Calculated properties

RuOCl2 (Immm, #71), P = 4 GPa by rVV10 -> average DOS within approximately ±0.2 eV of the Fermi level 0.261 states/eV per atom, average band velocity magnitude at E_F 6.815 10⁵ m/s
V8Ta (I4/mmm, #139) by PBEsol -> average DOS within approximately ±0.2 eV of the Fermi level 1.588 states/eV per atom
CoPtFe5 (R3m) by PBEsol -> average DOS within approximately ±0.2 eV of the Fermi level 1.073 states/eV per atom, spin polarization around the Fermi energy -56.26 %, maximum spin magnetic moment on a single atom 2.751 Bohr magnetons
Zr4ZnC2Bi (P-6m2, #187), (10-10) plane strained biaxially by -1% by PBEsol -> average DOS within approximately ±0.2 eV of the Fermi level 0.578 states/eV per atom, strain energy 2.444 meV atom⁻¹, average in-plane stress (tensile positive) -2.118 GPa
In3NiAl3Ge2 (P-62m, #189) by LDA -> average DOS within approximately ±0.2 eV of the Fermi level 0.318 states/eV per atom
LaCoIr (Imma, #74) by LDA -> average DOS within approximately ±0.2 eV of the Fermi level 1.039 states/eV per atom
MnPtGa2 (P4/mmm, #123) by PBEsol (remark: not the ground state) -> average DOS within approximately ±0.2 eV of the Fermi level 0.537 states/eV per atom, average band velocity magnitude at E_F 3.798 10⁵ m/s, spin polarization around the Fermi energy -41.13 %, VRH shear modulus G 49.11 GPa, Hill Young's modulus E_H 133.3 GPa, second-order elastic constant C11 271.0 GPa
δ-WC, +3% strain along [11-20], no Poisson relaxation by LDA -> average DOS within approximately ±0.2 eV of the Fermi level 0.135 states/eV per atom
FeCoSi (P63/mmc, #194) by LDA (VWN) -> average DOS within approximately ±0.2 eV of the Fermi level 1.145 states/eV per atom, spin polarization around the Fermi energy -38.20 %, maximum spin magnetic moment on a single atom 1.675 Bohr magnetons
MoMg6 (Fm-3m, #225) by AM05 -> average DOS within approximately ±0.2 eV of the Fermi level 0.899 states/eV per atom
YbPd2Pt (P4/mmm, #123) by SCAN+rVV10 -> average DOS within approximately ±0.2 eV of the Fermi level 0.881 states/eV per atom, average band velocity magnitude at E_F 3.722 10⁵ m/s
MgLuPd4In2 (R-3m, #166), under uniaxial strain of -0.75% in the [0001] direction by LDA (VWN) -> average DOS within approximately ±0.2 eV of the Fermi level 0.375 states/eV per atom
MgZr3Ir2NiIn2 (Amm2) by PBEsol -> average DOS within approximately ±0.2 eV of the Fermi level 0.624 states/eV per atom
TiRh (P4/mmm, #123), (001) plane strained biaxially by -1% by PBEsol -> average DOS within approximately ±0.2 eV of the Fermi level 1.188 states/eV per atom, average band velocity magnitude at E_F 3.760 10⁵ m/s, strain energy 2.845 meV atom⁻¹, average in-plane stress (tensile positive) -3.120 GPa
AuLi4 (I4/m) by LDA -> average DOS within approximately ±0.2 eV of the Fermi level 0.370 states/eV per atom, VRH shear modulus G 16.81 GPa, Hill Young's modulus E_H 44.22 GPa, second-order elastic constant C11 57.82 GPa, second-order elastic constant C12 28.66 GPa, second-order elastic constant C13 31.80 GPa
BaV2SnO6 (P4/mmm, #123) by r²SCAN -> average DOS within approximately ±0.2 eV of the Fermi level 0.302 states/eV per atom, spin polarization around the Fermi energy 99.76 %, maximum spin magnetic moment on a single atom 1.081 Bohr magnetons
Mn2Ir4TlAl (P4/mmm, #123) by TASK (remark: not the ground state) -> average DOS within approximately ±0.2 eV of the Fermi level 0.600 states/eV per atom, spin polarization around the Fermi energy 51.64 %, maximum spin magnetic moment on a single atom 4.203 Bohr magnetons
Ba2IrPtIn4 (Amm2), -1% uniaxial strain along [010] by vdW-DF-C09 (remark: doubtful) -> average DOS within approximately ±0.2 eV of the Fermi level 0.436 states/eV per atom
RuCo4Al5 (Cmmm, #65), (001) plane strained biaxially by -2.4% by r²SCAN -> average DOS within approximately ±0.2 eV of the Fermi level 0.292 states/eV per atom, average in-plane stress (tensile positive) -10.24 GPa
Co2RhNi2Al5 (Amm2), +1% biaxial strain in the (010) plane by TM -> average DOS within approximately ±0.2 eV of the Fermi level 0.544 states/eV per atom
Ni2CoAl3 (Cmmm, #65), at the lattice parameters of Ru2CoAl3 by r²SCAN -> average DOS within approximately ±0.2 eV of the Fermi level 0.349 states/eV per atom, spin polarization around the Fermi energy -15.16 %, maximum spin magnetic moment on a single atom 1.220 Bohr magnetons
Ti2MoCu6 (P6/mmm, #191), P = 4.5 GPa by rVV10 -> average DOS within approximately ±0.2 eV of the Fermi level 0.387 states/eV per atom
YRu (Pm-3m, #221), under uniaxial strain of -2.25% in the [111] direction by SCAN -> average DOS within approximately ±0.2 eV of the Fermi level 0.679 states/eV per atom, average band velocity magnitude at E_F 6.798 10⁵ m/s, strain energy 3.408 meV atom⁻¹, uniaxial stress σ (positive in tension) -2.911 GPa
Hf6P2As (P-62m) by MS-B86bl -> average DOS within approximately ±0.2 eV of the Fermi level 0.671 states/eV per atom
TiAgCoCu (Pmmm, #47), at the lattice parameters of TiRhCoCu by mBEEF (remark: doubtful) -> average DOS within approximately ±0.2 eV of the Fermi level 0.770 states/eV per atom, average band velocity magnitude at E_F 2.740 10⁵ m/s, spin polarization around the Fermi energy 1.67 %, maximum spin magnetic moment on a single atom 1.260 Bohr magnetons
TiMnSe4 (C2/m) by PBEsol -> average DOS within approximately ±0.2 eV of the Fermi level 0.386 states/eV per atom, spin polarization around the Fermi energy 29.11 %, maximum spin magnetic moment on a single atom 3.272 Bohr magnetons
LaP (Pm-3m) by MS0 -> average DOS within approximately ±0.2 eV of the Fermi level 0.239 states/eV per atom, average band velocity magnitude at E_F 4.028 10⁵ m/s
UIr2Si2 (P4/nmm, #129) by PBEsol+SOC (remark: not the ground state) -> average DOS within approximately ±0.2 eV of the Fermi level 1.294 states/eV per atom, maximum spin magnetic moment on a single atom 0.774 Bohr magnetons, maximum absolute m_orb over all atomic sites 1.292 Bohr magnetons; vs experiment: ordered moment = 0.1 μB (CaBe2Ge2 type, for U, neutron diffraction)
V2ReS6 (Cm, #8), under uniaxial strain of -0.75% in the [010] direction by r2SCAN+D3(BJ) -> average DOS within approximately ±0.2 eV of the Fermi level 0.406 states/eV per atom, strain energy 0.643 meV atom⁻¹, uniaxial stress σ (positive in tension) -1.575 GPa
Ti6NiAl (Pm-3, #200), +1% (001) biaxial strain, out-of-plane dimension fixed by PBEsol -> average DOS within approximately ±0.2 eV of the Fermi level 1.388 states/eV per atom, strain energy 2.789 meV atom⁻¹, average in-plane stress (tensile positive) 2.821 GPa
Mo (Im-3m), -2.4% uniaxial strain along [001] by PBEsol -> average DOS within approximately ±0.2 eV of the Fermi level 0.625 states/eV per atom, average band velocity magnitude at E_F 8.067 10⁵ m/s, strain energy 13.27 meV atom⁻¹, uniaxial stress σ (positive in tension) -10.83 GPa
LaMnSi (P4/nmm, #129) by PBEsol -> average DOS within approximately ±0.2 eV of the Fermi level 0.807 states/eV per atom, spin polarization around the Fermi energy -66.06 %, maximum spin magnetic moment on a single atom 1.829 Bohr magnetons; vs experiment: ordered moment = 3.27 μB (powder, for Mn, 1.4 K, neutron diffraction)